{"compound": "orthorhombic AuPdRuV", "space_group": "Pmmm, No. 47", "method": "PBEsol", "remark": "without LO-TO splitting", "maximum zone-center phonon frequency (no LO-TO splitting) [cm⁻¹]": 224}
{"compound": "trigonal AlB2P2Sb", "space_group": "P3m1, No. 156", "method": "HISS", "remark": "without LO-TO splitting", "maximum zone-center phonon frequency (no LO-TO splitting) [cm⁻¹]": 744}
{"compound": "tetragonal Al5IrTi", "space_group": "P4/mmm, No. 123", "method": "HSE06", "lowest optical-branch frequency at the BZ center (negative for an imaginary mode) [cm⁻¹]": 140.0}
{"compound": "tetragonal Co2FeGa", "space_group": "P4/mmm, No. 123", "system": "on the lattice of Co2FeAl", "expt.": "unstrained Co2FeGa (Fm-3m): band gap 0 eV (metallic, no gap)", "method": "PBEsol", "computed energy band gap [eV]": 0.00}
{"compound": "trigonal Ga2S3TeTl2", "space_group": "P3m1, No. 156", "system": "at 1 GPa", "method": "MGGAC", "computed energy band gap [eV]": 0.51}
{"compound": "tetragonal AsLaRu2Si", "space_group": "I4mm, No. 107", "method": "PBEsol", "lowest optical-branch frequency at the BZ center (negative for an imaginary mode) [cm⁻¹]": 118.4, "ρ_ph(300 K) in the ab plane [μΩ cm]": 35.39, "c-axis electron-phonon resistivity at 300 K [μΩ cm]": 11.83, "λ_e-ph": 0.303, "average distance an electron travels between collisions at 300 K [nm]": 7.902}
{"compound": "WC-type MoP", "method": "WC", "electronic DOS in a window of about ±0.4 eV centered on the Fermi energy [states/eV per atom]": 0.421}
{"compound": "CsCdP", "space_group": "P4/nmm", "method": "PBEsol", "elastic constant C13 [GPa]": 12.85, "elastic constant C33 [GPa]": 24.61, "elastic constant C44 [GPa]": 12.74, "ν_H": 0.213, "polycrystalline P-wave velocity [km s⁻¹]": 2.895, "polycrystalline transverse sound velocity [km s⁻¹]": 1.748}
{"compound": "trigonal Al4Ga2N5P", "space_group": "P3m1, No. 156", "system": "+1.5% biaxial strain in the (11-20) plane", "method": "PBEsol", "remark": "without LO-TO splitting", "maximum zone-center phonon frequency (no LO-TO splitting) [cm⁻¹]": 761}
{"compound": "tetragonal AuTi3", "space_group": "P4/mmm, No. 123", "expt.": "AuTi3 (A15, Pm-3n): band gap 0 eV (a metal, no gap)", "method": "rMS-RPBEl", "computed energy band gap [eV]": 0.00}
{"compound": "tetragonal Bi2OS2", "space_group": "P4/nmm, No. 129", "system": "-1.5% biaxial strain in the (110) plane", "method": "HSE06+D3", "lowest optical-branch frequency at the BZ center (negative for an imaginary mode) [cm⁻¹]": 26.73}
{"compound": "monoclinic BaSe3Si", "space_group": "C2/m, No. 12", "method": "PET-MAD-S 1.6 (machine-learned potential)", "incompressibility [GPa]": 27}
{"compound": "rhombohedral Al7As3P2Sb2", "space_group": "R3m, No. 160", "system": "+1.5% biaxial strain in the (10-10) plane", "method": "PET-MAD-S 1.6 (machine-learned potential)", "strain-induced change in total energy [meV/atom]": 4.294, "direction-averaged in-plane stress σ_ip (positive for tension) [GPa]": 1.903}
{"compound": "orthorhombic ordered Hf0.5Ti0.5O2", "space_group": "Pmn2_1, No. 31", "method": "PBEsol", "Debye temperature from elastic constants [K]": 493.7}
{"compound": "TaPt3", "space_group": "Fmmm", "method": "r2SCAN", "lattice constant a [Å]": 5.566, "b-axis length [Å]": 5.571, "length of lattice vector c [Å]": 8.042, "density [g/cc]": 20.41, "⟨d_NN⟩ [Å]": 2.783, "mean separation ⟨d⟩ between tantalum and its 12 closest neighbors [Å]": 2.804}
{"compound": "rhombohedral Cl3GeNa", "space_group": "R3c, No. 161", "system": "+2.25% biaxial strain in the (0001) plane", "method": "r2SCAN+D3(BJ)-ATM", "static relative permittivity": 5.1}
{"compound": "Ni3InSn2", "space_group": "P6/mmm", "system": "-1.5% biaxial strain in the (0001) plane", "method": "LDA", "electronic DOS in a window of about ±0.2 eV centered on the Fermi energy [states/eV per atom]": 0.379}
{"compound": "hexagonal Ru7Ta", "space_group": "P-6m2, No. 187", "method": "SevenNet-0 (machine-learned potential)", "remark": "without LO-TO splitting", "maximum zone-center phonon frequency (no LO-TO splitting) [cm⁻¹]": 233}
{"compound": "SnO2", "space_group": "C2/m", "expt.": "SnO2 (P42/mnm): volume 11.92 Å³/atom (diffraction)", "method": "PET-MAD-S 1.6+D3(BJ) (machine-learned potential)", "atomic volume [Å3/atom]": 14.0}
{"compound": "HfRu2TiO8", "space_group": "Cmm2", "system": "on the lattice of HfZr2TiO8", "method": "r2SCAN", "electronic DOS in a window of about ±0.4 eV centered on the Fermi energy [states/eV per atom]": 0.516}
{"compound": "tetragonal AsBa2O4S2Sc", "space_group": "I4/mmm, No. 139", "method": "rVV10", "remark": "doubtful: it includes the strain energy of another functional's geometry", "Ba2ScAsO6–Ba2ScAsS6 mixing energy (Fm-3m endmembers as reference) [meV/atom]": 240.6}
{"compound": "TaNb2Cr2Mo", "space_group": "Cmmm", "system": "-2.4% biaxial strain in the (010) plane", "method": "HSE06", "electronic DOS in a window of about ±0.2 eV centered on the Fermi energy [states/eV per atom]": 0.567, "strain-induced change in total energy [meV/atom]": 26.14, "direction-averaged in-plane stress σ_ip (positive for tension) [GPa]": -11.80}
{"compound": "rhombohedral ordered Cs2Se0.5Te0.5", "space_group": "R-3m, No. 166", "method": "HSE06", "computed energy band gap [eV]": 2.53}
{"compound": "GaAlPSb", "space_group": "P-4m2", "method": "MN15", "computed energy band gap [eV]": 2.22}
{"compound": "cubic HfK2O6W", "space_group": "Fm-3m, No. 225", "method": "PBEsol", "computed energy band gap [eV]": 2.04}
{"compound": "trigonal S5Ta2TeW", "space_group": "P3m1, No. 156", "method": "PBEsol", "electronic DOS in a window of about ±0.2 eV centered on the Fermi energy [states/eV per atom]": 0.780}
{"compound": "hexagonal Hf2NSc", "space_group": "P6_3/mmc, No. 194", "system": "+2.4% uniaxial strain along [11-20], other dimensions held", "method": "r2SCAN", "lowest optical-branch frequency at the BZ center (negative for an imaginary mode) [cm⁻¹]": 39.38}
{"compound": "cubic InSn", "space_group": "Pm-3m, No. 221", "method": "vdW-DF3-opt2", "atomic volume [Å3/atom]": 27.0}
{"compound": "AgMnInTe3", "space_group": "P1", "method": "HSE06", "computed energy band gap [eV]": 1.30}
{"compound": "monoclinic Al2Au2SSe2Te", "space_group": "C2, No. 5", "method": "DD-r2SCANH", "computed minimum direct band gap [eV]": 2.307}
{"compound": "tetragonal CaF2", "space_group": "P4_2/mnm, No. 136", "expt.": "CaF2 (Fm-3m): smallest direct gap 12.1 eV (far-UV reflectance)", "method": "PBEsol", "computed minimum direct band gap [eV]": 6.793}
{"compound": "tetragonal Al2Co3W", "space_group": "P4/mmm, No. 123", "system": "+1.5% biaxial strain in the (001) plane, other dimensions held", "method": "HSE06", "lowest optical-branch frequency at the BZ center (negative for an imaginary mode) [cm⁻¹]": 116.5}